In the lab, unstrained Mg2SiO4 (Pnma) shows a volume of 10.37 Å³/atom (diffraction). With rigid-ion Morse (force field), we obtain for magnesium orthosilicate [No. 164] (+1% biaxial strain in the (0001) plane) a cell volume per atom of 10.9 Å³/atom.
With TM, we obtain for ordered Sc0.5Al0.5N [No. 141] (at 12 GPa) a cell volume per atom of 9.5 Å³/atom.
When VRh (P4/mmm) is measured, the volume is 13.58 Å³/atom (diffraction). With vdW-DF, we obtain for VRh [Cmmm] a cell volume per atom of 14.2 Å³/atom.
Calculations on Li4AgAu3O4 [No. 12] with SevenNet-l3i5 (machine-learned potential) yield a cell volume per atom of 13.1 Å³/atom.
Calculations on NaYOsH6 [No. 216] with HSE06 yield a cell volume per atom of 9.6 Å³/atom.
As measured, CuAlS2 (I-42d) has a volume of 18.57 Å³/atom (diffraction). Calculations on copper aluminum sulfide [No. 194] with r2SCAN yield a cell volume per atom of 18.5 Å³/atom.
With rVV10, we obtain for Sn2ZrF8 [No. 12] a cell volume per atom of 17.1 Å³/atom.
With r2SCAN, we obtain for SrLaFe2O6 [No. 225] a cell volume per atom of 11.5 Å³/atom.
With HISS, we obtain for LuCo2Ge2 [I4/mmm] (+1.5% uniaxial strain along [001]) a cell volume per atom of 14.9 Å³/atom.
Calculations on La6As2PSb3 [No. 12] with optB88-vdW yield a cell volume per atom of 32.2 Å³/atom.
Calculations on GaAl2P3 [No. 44] (at 4 GPa) with GFN1-xTB (tight binding) yield a cell volume per atom of 20.7 Å³/atom.
Calculations on YCu4Zn2 [I4/mmm] (+0.75% biaxial strain in the (001) plane) with r2SCAN+SOC yield a cell volume per atom of 14.6 Å³/atom.